Simulation summary

Sc5Cr (space group Cmmm, no. 65)
functional: PET-OMat-S (machine-learned potential)
remark: not the ground state
lowest zone-center optical phonon frequency (negative if imaginary): 70.85 cm-1

Sr4Li3AgAs4 (space group Imm2)
functional: PBEsol
hole conductivity effective mass (directional harmonic mean): 0.217 m₀
isotropic shear modulus μ (Hill approximation): 35.44 GPa
polycrystalline Young's modulus (Hill): 84.61 GPa
maximum zone-centre phonon frequency ω_max of the modelled cell: 414.2 cm-1
polycrystalline Poisson's ratio ν (Hill average): 0.194
longitudinal sound speed in the polycrystalline material: 4.490 km/s

La2TeSeF2 (space group Amm2, no. 38)
functional: PET-MAD-S 1.6 (machine-learned potential)
cell volume per atom: 22.8 Å³/atom

Mg2YAu2 (space group I4/mmm, no. 139)
functional: MS0
cell volume per atom: 21.1 Å³/atom

LaHgO6I (space group P312, no. 149)
functional: rVV10
cell volume per atom: 15.5 Å³/atom

Mg2Ni4AsP3 (space group Amm2)
functional: LDA
density of states within about 0.2 eV of the Fermi energy: 0.418 states/eV per atom

Cs2PoBrCl5 (space group I4mm, no. 107), (100)-plane biaxial strain: +3%, cell clamped out of plane
functional: TASK
calculated electronic band gap: 4.23 eV

SrHOCl (space group P6_3mc, no. 186)
functional: HSE06
calculated smallest direct gap: 6.601 eV

Zn5SSe3Te (space group R3m)
functional: HSE06
calculated smallest direct gap: 1.357 eV

Zr2NiSi2 (space group Immm, no. 71)
functional: HSE06
density of states within about 0.2 eV of the Fermi energy: 0.468 states/eV per atom

InGa5P4As2 (space group P3m1, no. 156)
functional: MS0
cell volume per atom: 22.2 Å³/atom

Cu2SiO3 (space group Cmc2_1, no. 36)
functional: PET-MAD-S 1.6+D3(BJ) (machine-learned potential)
cell volume per atom: 12.4 Å³/atom

AgInSe2 (silver indium selenide) (space group C2/m, no. 12)
functional: BEEF-vdW
cell volume per atom: 24.1 Å³/atom
observed: AgInSe2 (I-42d): volume 27.27 Å³/atom (diffraction)

Mg6HgO7 (space group I4/mmm, no. 139)
functional: r²SCAN
E_form: -2.52 eV/atom

stannite copper cadmium tin selenide
functional: HSE06
calculated electronic band gap: 0.62 eV
observed: band gap 0.89 eV

chalcostibite copper antimony disulfide, ε_biax = -0.8% in the (001) plane
functional: PET-OMat-S+D3(BJ) (machine-learned potential)
remark: without LO-TO splitting
ω_max(Γ): 355 cm-1
observed: CuSbS2 (chalcostibite, Pnma): highest zone-centre phonon 335 cm⁻¹ (film, Raman)

In4NAs3 (space group Amm2, no. 38), lattice fixed to that of In4NP3
functional: r²SCAN
average nearest-neighbor distance: 2.359 Å
As-site bond length averaged over the 4 nearest neighbours: 2.553 Å

Pb3Sn2Se5 (space group Immm)
functional: PBEsol
E_form: -0.50 eV/atom

NbIrCuPt (space group Pmmm, no. 47)
functional: vdW-DF3-opt2
E_form: -0.33 eV/atom

Ag3CuCl4 (space group I-42m, no. 121), ε_biax = +1.2% in the (100) plane
functional: MACE-MPA-0 (machine-learned potential)
cell volume per atom: 25.9 Å³/atom

AlB2-type chromium diboride, (11-20)-plane biaxial strain: +2.25%, cell clamped out of plane
functional: r2SCAN+SOC
magnetic moment per atom: 0.70 μB per atom

Mg2SnSiN4 (space group I-42m), at 4 GPa
functional: r²SCAN
remark: without LO-TO splitting
ω_max(Γ): 805 cm-1

AlScN2 (space group C2/m)
functional: PBEsol
cell volume per atom: 9.8 Å³/atom

SrPbSn2O6 (space group R3, no. 146)
functional: rMGGAC
remark: doubtful: the run may have ended in a false, metastable or unconverged electronic or spin state
calculated smallest direct gap: 3.198 eV

WTiPd4 (space group P4/mmm, no. 123)
functional: PET-OMAD-S (machine-learned potential)
elastic tensor component C44: 93.51 GPa
polycrystalline Poisson's ratio ν (Hill average): 0.332
longitudinal sound speed in the polycrystalline material: 4.907 km/s
polycrystalline shear wave velocity: 2.460 km/s
Debye characteristic temperature from elastic data: 334.5 K

w-BN (space group P63mc), -3% uniaxial strain along [11-20]
functional: r²SCAN
cell volume per atom: 5.8 Å³/atom
observed: unstrained BN (F-43m): volume 5.91 Å³/atom (diffraction)

L12 Pd3Ag, ε_biax = -1.5% in the (001) plane
functional: PBEsol
remark: doubtful
average Fermi velocity: 3.122 10⁵ m/s

AgAlSe2 (silver aluminum selenide) (space group P-4m2, no. 115)
functional: r²SCAN
cell volume per atom: 24.6 Å³/atom
observed: AgAlSe2 (I-42d): volume 23.83 Å³/atom (diffraction)

ilmenite-type ZnSnO3 (space group R-3)
functional: SevenNet-l3i5 (machine-learned potential)
cell volume per atom: 11.9 Å³/atom

CaGe4O9 (space group C2)
functional: r²SCAN
lowest zone-center optical phonon frequency (negative if imaginary): 102.0 cm-1
mean high-frequency relative permittivity: 3.275
long-wavelength index of refraction (isotropic average): 1.810

Sr2InSi (space group Amm2)
functional: HSE06
density of states within about 0.2 eV of the Fermi energy: 0.250 states/eV per atom
average Fermi velocity: 5.200 10⁵ m/s
isotropic shear modulus μ (Hill approximation): 28.08 GPa
polycrystalline Young's modulus (Hill): 67.06 GPa
polycrystalline Poisson's ratio ν (Hill average): 0.194
longitudinal sound speed in the polycrystalline material: 4.243 km/s

ZrV2S3Se3 (space group P3m1)
functional: HSE06+D3(BJ)
magnetic moment per atom: 0.23 μB per atom